{"compound": "KNaCdSnS4", "space_group": "I-4", "system": "(100) surface, 13.9 Å film", "method": "r2SCAN meta-GGA", "calculated smallest direct gap [eV]": 2.347}
{"compound": "YF3", "space_group": "P-3c1, #165", "system": "(0001) surface, 3.5 Å thick film", "method": "DFT (PBEsol)", "calculated smallest direct gap [eV]": 6.572}
{"compound": "Ca3N2", "space_group": "P-3m1, #164", "system": "(10-11) surface, 14.8 Å thick film", "method": "r2SCAN meta-GGA", "calculated smallest direct gap [eV]": 1.365, "expt.": "bulk Ca3N2 (α, anti-bixbyite, Ia-3): band gap = 1.55 eV"}
{"compound": "CaO2", "system": "(001) film, about 14 Å thick, with Sr for the outermost Ca", "method": "HSE06 hybrid DFT", "calculated smallest direct gap [eV]": 3.364}
{"compound": "Li2H6PtO6", "space_group": "P-3", "system": "sheet, 1 layer", "method": "HSEsol", "calculated smallest direct gap [eV]": 4.948}
{"compound": "BaZnP", "system": "film with its surfaces parallel to the (010) planes, thickness: approx. 12 Å, indexing: ordered cell, substitution: Cd for outermost Zn", "method": "HSEsol", "calculated smallest direct gap [eV]": 0.730}
{"compound": "BaCd2", "space_group": "Imma, #74", "system": "(110) surface, 4.4 Å thick film", "method": "HSE12", "remark": "doubtful", "calculated smallest direct gap [eV]": 0.458}
{"compound": "BeZnTe2", "space_group": "I-42d", "system": "(110) surface, 4.1 Å film", "method": "HSE06 hybrid DFT", "calculated smallest direct gap [eV]": 3.478}
{"compound": "TiP2O6F2", "space_group": "P-3m1, #164", "system": "freestanding sheet, 1-layer slab", "method": "HISS", "calculated smallest direct gap [eV]": 4.997, "hole mass (harmonic mean over directions) [m_e]": 1.176}
{"compound": "LaSe2", "space_group": "P21/c, #14", "system": "(001) surface, 4.2 Å thick film", "method": "HSE06 hybrid DFT", "calculated smallest direct gap [eV]": 3.107}
{"compound": "MoSi3C4", "space_group": "Cm, #8", "system": "(010) surface, 4.6 Å thick film", "method": "HSE06 hybrid DFT", "remark": "doubtful", "calculated smallest direct gap [eV]": 0.417}
{"compound": "Cd3ZnS3Te", "space_group": "P3m1, #156", "system": "(11-20) surface, 10.3 Å thick film", "method": "r2SCAN meta-GGA", "calculated smallest direct gap [eV]": 1.658}
{"compound": "Pb3Sn2Se2Te3", "space_group": "C2/m", "system": "(100) surface, 6.4 Å film", "method": "r2SCAN meta-GGA", "calculated smallest direct gap [eV]": 0.373}
{"compound": "Ba4P2O", "space_group": "Cmce", "system": "(110) surface, 13.0 Å film", "method": "HSE06 hybrid DFT", "calculated smallest direct gap [eV]": 1.442}
{"compound": "HfSHBr", "space_group": "R3m, #160", "method": "HSE06+D3", "calculated smallest direct gap [eV]": 3.364, "hole mass (harmonic mean over directions) [m_e]": 0.835}
{"compound": "In3GaSe3S", "space_group": "Pm", "system": "sheet, 1 layer", "method": "DFT-LDA", "calculated smallest direct gap [eV]": 1.503}
{"compound": "Hg2Zn3Se2Te3", "space_group": "R3m, #160", "system": "(11-20) surface, 6.5 Å thick film", "method": "HSE06 hybrid DFT", "calculated smallest direct gap [eV]": 1.890}
{"compound": "SnGe2", "space_group": "Imma, #74", "system": "(001) surface, 12.0 Å slab, dangling bonds saturated with H", "method": "DFT (PBEsol)", "remark": "doubtful: the gap is so narrow that the bands may be crossed or inverted", "calculated smallest direct gap [eV]": 0.103}
{"compound": "SrMgH4", "space_group": "Cmc21", "system": "(010) surface, 19.9 Å film", "method": "DFT-LDA", "calculated smallest direct gap [eV]": 2.868}
{"compound": "AgAlSe2", "space_group": "R-3m, #166", "system": "(10-10) surface, 6.4 Å thick film", "method": "HSE06 hybrid DFT", "calculated smallest direct gap [eV]": 0.748, "expt.": "bulk AgAlSe2 (I-42d): band gap = 2.7 eV (powder, diffuse reflectance)"}
{"compound": "Cd4ZnS5", "space_group": "R3m, #160", "method": "HISS", "calculated smallest direct gap [eV]": 2.662}
{"compound": "Ga2SeS", "space_group": "R3m, #160", "system": "freestanding sheet, 2 layers thick", "method": "GLLB-SC", "calculated smallest direct gap [eV]": 3.052}
{"compound": "FrTlCl3", "space_group": "Fm-3m, #225", "method": "r2SCAN+D4", "calculated smallest direct gap [eV]": 1.791}
{"compound": "barite (BaSO4)", "method": "HSE06 hybrid DFT", "calculated smallest direct gap [eV]": 8.131}